DFT results

calcium metagermanate (CaGeO₃) (#2) by Slack's formula on r2SCAN's elastic constants -> lattice thermal conductivity estimated with the Slack equation at room temperature 2.0 W/mK
HgCuAgGeS₄ (#82), (103) surface plane by r²SCAN -> E_surf 0.40 J/m²
ordered Hf₀.₅Zr₀.₅O₂ (#14), temperature: 300, grain: 20, mass of: Hf, mass: 91.2 by Boltzmann equation in r2SCAN, with Hf's mass set to 91.2 -> κl,avg (T = 300 K, grain size 20 nm, BTE/r2SCAN, mass of one species altered) 7.36 W/mK
Nd₄Sb₃ (#220) by r²SCAN -> unscreened plasma frequency ωp from the r²SCAN functional 2.35 eV, line resistivity at 8 nm linewidth and 300 K (square cross-section, r2SCAN) 166.6 μΩ-cm, ρph(77 K) from Ziman's formula with r2SCAN 29.43 μΩ-cm, Drude mean free time of electrons at room temperature from the r2SCAN functional 6.3 fs, phonon-limited temperature coefficient of resistivity α (r2SCAN, 300 K) 0.344 % per K, resistivity anisotropy ρ_max/ρ_min (r2SCAN) 1.00
monoclinic zinc tungstate by HSE -> V/N 11.1 Å^3/atom; vs experiment: volume = 11.03 Å³/atom (diffraction)
Cu₂SrRaO₄ (#123) by r2SCAN+U -> B0 114 GPa
AlLiNa₂F₆ (#14), (100) surface plane by r2SCAN+rVV10 -> E_surf 0.71 J/m²
Al₆C₃N₂ (#166), temperature: 300 by HSE -> maximum directional lattice thermal conductivity κ_lat at room temperature (BTE with HSE06 force constants) 26.32 W/mK, mean lattice contribution to the thermal conductivity at room temperature with all elements monoisotopic (Boltzmann equation, HSE06) 25.25 W/mK, four-phonon scattering fraction for heat-carrying phonons at room temperature (BTE, HSE06) 6.4 %, Λ50 at room temperature (phonon BTE, HSE06) 37.1 nm, lattice thermal conductivity κa at room temperature (Boltzmann transport, HSE06 hybrid functional) 26.32 W/mK, κ_lat along the b axis at room temperature from the phonon Boltzmann equation in HSE06 26.32 W/mK